{"formula": "FeSe2 (iron diselenide)", "sg": "Pa-3", "xc": "hybrid DFT (HSE06)", "theoretical Eg^dir [eV]": 1.58}
{"formula": "Tl3In2F7", "sg": "P1", "xc": "optB86b-vdW", "E_f [eV atom⁻¹]": -2.07}
{"formula": "Rb2HgTe2", "sg": "C2/m", "xc": "r2SCAN+rVV10", "D_calc [g/cc]": 4.63, "ΔE vs. competing phases [meV/atom]": 54, "cohesive energy (E_coh) [eV atom⁻¹]": 2.33}
{"formula": "SrBeO2", "sg": "Cmce", "xc": "DFT (r2SCAN)", "D_calc [g/cc]": 4.67, "cohesive energy (E_coh) [eV atom⁻¹]": 5.80}
{"formula": "KSbTe2", "sg": "C2/c", "xc": "r2SCAN+rVV10", "mean atomic volume [A^3/atom]": 38.9}
{"formula": "Ga(NH3)F3", "sg": "Aem2", "xc": "crystal optics for second-harmonic generation (r2SCAN+rVV10's bands, shifted to HSE06's gap)", "birefringence at 1064 nm": 0.007}
{"formula": "YPdIn", "sg": "P-62m", "xc": "DFT (r2SCAN)", "magnetization M [μB per atom]": 0.00}
{"formula": "NaNiSb2", "sg": "P-3m1", "xc": "DFT (PBEsol)", "D_calc [g/cc]": 5.82, "electronic density of states at the Fermi level N(EF) [per eV per atom]": 0.28}
{"formula": "NaAlSe2", "sg": "I4/mcm", "experiment": "NaAlSe2 (C2/c): volume = 24.88 Å³/atom (diffraction)", "xc": "HSE06+D3", "mean atomic volume [A^3/atom]": 21.2}
{"formula": "Cs2BrCl5", "sg": "P2_1/m", "xc": "DD-r2SCANH with spin-orbit coupling", "theoretical band gap Eg [eV]": 5.25}
{"formula": "YCuTe2", "sg": "P3m1", "experiment": "YCuTe2 (low-temperature trigonal, P-3m1): band gap = 0.6 eV (ceramic)", "xc": "hybrid DFT (HSE06)", "theoretical band gap Eg [eV]": 1.19}
{"formula": "LaRu6Pd2Ga8", "sg": "I4/mmm", "xc": "DFT (r2SCAN)", "magnetization M [μB per atom]": 0.00}